{"compound": "triclinic C9H11NO3", "space_group": "P1", "system": "P = 1 GPa", "method": "r2SCAN+D3(BJ)", "V/N [Å³ per atom]": 8.4, "expt.": "C9H11NO3 (P1) at ambient pressure: volume = 9.32 Å³/atom (173 K, diffraction)"}
{"compound": "trigonal In9CuNi5", "space_group": "P31m", "method": "PET-OMat-S (machine-learned potential)", "compression modulus [GPa]": 87}